Formula	Space group	Case	Functional	Result	lab value
BiTaO$_{4}$	I4$_{1}$/amd, #141	-	GGA-PBEsol	volume 15.7 Å³ per atom	BiTaO4 (Pnna): volume 13.72 Å³/atom (diffraction)
Ba$_{2}$CoZnO$_{2}$S$_{2}$	P3m1, #156	+3.6% (0001) biaxial strain, out-of-plane dimension fixed	r²SCAN	mean distance to the nearest neighbour 2.210 Å; shortest distance from O to its first shell of neighbours 1.847 Å; longest distance from O to its first shell of neighbours 1.887 Å	-